Simulation summary

| formula | space group | system | functional | remark | result | measured |
|---|---|---|---|---|---|---|
| gallium indium aluminum phosphide (Ga2InAlP4) | P3m1 | P3m1 chemical order, 10% hetero-pairs | DFT (PBEsol) | - | E_rel (reference: P3m1 ordering, 40% unlike pairs) -1.470 meV per atom | - |
| calcium hafnium nickel carbide (CaHfNi2C2) | P-4m2 | (001) biaxial strain, ε = -3% | PET-OMat-S (machine-learned potential) | - | V/N 14 Å³/atom | - |
| Sn2GeSiO8 | Cmm2 | (010) biaxial strain, ε = -2.4% | DFT (PBEsol) | - | hole effective mass (harmonic mean over directions) 1.448 m_0; strain energy per atom 24.16 meV per atom; direction-averaged in-plane stress σ_ip (positive for tension) -15.93 GPa | - |
| NbAlO2Se2 | Cmmm | - | PET-OMat-S (machine-learned potential) | - | lowest zone-center optical phonon frequency (negative if imaginary) 34.79 cm-1 | - |
| 2H β-GaSe | - | - | PBE+D4 | - | calculated direct band gap 0.846 eV | smallest direct gap 1.97 eV (powder, diffuse reflectance) |
| ZnCdSSe | P3m1 | ε_[0001] = -2.4%, uniaxial | HSE06@PBE | - | calculated band-gap energy 2.4 eV | Cd0.5Zn0.5S0.5Se0.5 (wurtzite, P63mc): band gap 2.43 eV (film, 300 K, optical transmission) |
| Sn4Si3C | Pm | - | rev-vdW-DF2 | - | lowest zone-center optical phonon frequency (negative if imaginary) 33.40 cm-1 | - |
| CdCl2-type NiI2 | - | - | LDA+U | not the ground state | maximum local spin moment 1.409 μ_B | ordered moment 1.6 μB (for Ni, 4.2 K, neutron diffraction) |
| MoWS2Se2 | P-6m2 | - | PBE+D3(BJ) | - | calculated band-gap energy 0.8 eV | MoWS2Se2 (alloy, P63/mmc): optical gap 1.74 eV (nanostructure, UV-Vis absorbance) |
| SiO2 | P1 | - | PBE+D3(BJ) | - | calculated direct band gap 6.456 eV | SiO2 (P42/mnm): optical gap 8.75 eV (single crystal, 290 K, optical absorption threshold) |
| Hf2ZrSe4Te2 | C2/m | +1.5% biaxial strain in the (100) plane | DFT (PBE) | doubtful | electronic density of states near the Fermi level (within about 0.2 eV) 0.134 states/eV per atom | - |
| hcp Au | P63/mmc | [1-100], [0001] shear strain component = +3.6% | DFT (PBEsol) | - | electronic density of states near the Fermi level (within about 0.2 eV) 0.314 states/eV per atom; average v_F 12.55 10⁵ m/s | - |
| Li4TiO4 | Cmcm | +0.5% uniaxial strain along [001] | PET-OMat-S+D3(BJ) (machine-learned potential) | - | V/N 10 Å³/atom | - |
| L10 HgPt | - | - | MACE-MPA-0 (machine-learned potential) | - | V/N 18 Å³/atom | volume 16.88 Å³/atom (diffraction) |
| Sn9Ge3O16 | C222 | - | SCAN | - | calculated band-gap energy 1.7 eV | - |
| tetragonal SnF2 | - | - | DFT-LDA | - | V/N 16 Å³/atom | SnF2 (P212121): volume 18.11 Å³/atom (diffraction) |
| TaWS3Se | P3m1 | - | PBE+D3(BJ) | - | V/N 19 Å³/atom | - |
| zinc palladium oxide (ZnPdO2) | Pmna | - | MACE-MPA-0 (machine-learned potential) | - | V/N 13 Å³/atom | - |
| Al2Ga6PAs7 | P3m1 | - | DFT (PBEsol) | - | calculated direct band gap 0.623 eV | - |
| Bi-Pd compound BiPd | P63/mmc | ε_[1-100] = +2.4%, uniaxial | DFT (PBEsol) | - | V/N 22 Å³/atom | unstrained BiPd (P63/mmc): volume 22.04 Å³/atom (diffraction) |
| magnesium zinc selenide (Mg5ZnSe6) | C2/m | - | HSE06@PBE | - | calculated band-gap energy 1.9 eV | - |
| Al2PAs | R3m | - | GFN1-xTB (tight binding) | - | c44 29.42 GPa; ν_H 0.290; H_V (empirical estimate) 5.072 GPa; polycrystalline longitudinal elastic wave velocity v_l 6.057 km/s; transverse wave speed c_T in a polycrystalline solid 3.295 km/s; Debye temperature from elastic wave velocities 393.8 K | - |
| Na2H6SeSO10 | P1 | - | DFT (r2SCAN) | - | total (electronic + ionic) dielectric constant 5 | - |
| lanthanum manganese tin oxide (La3Mn5SnO14) | P321 | - | DFT (r2SCAN) | - | maximum local spin moment 3.980 μ_B | - |